Calculated properties

As measured, MoSe1.5Te0.5 (alloy, P63/mmc) has an optical gap of 1.42 eV (1 layer, photoluminescence peak). We ran LDA on ordered MoSe₁.₅Te₀.₅ [P3m1] (biaxial ε_∥ = +0.8%, (0001) plane) and found that its calculated E_g^dir is 0.924 eV.

We ran r2SCAN+rVV10 on AuInSn₂ [P-6m2] (remark: doubtful: it includes the strain energy of another functional's geometry) and found that its enthalpy of formation is 0.0 eV atom⁻¹.

When Cs₂AuInI₆ [Pmn2₁] is calculated with HSE06@PBE, the calculated E_g^dir is 1.047 eV.

In experiments on GaTe0.5Se0.5 (alloy, monoclinic, C2/m), the band gap is 1.8 eV (nanostructure, photoluminescence). When ordered GaTe₀.₅Se₀.₅ [R3m] is calculated with PBE0@PBE (remark: doubtful: the step to a band edge, which was taken from another method's bands, may not hold here), the calculated band gap is 1.1 eV.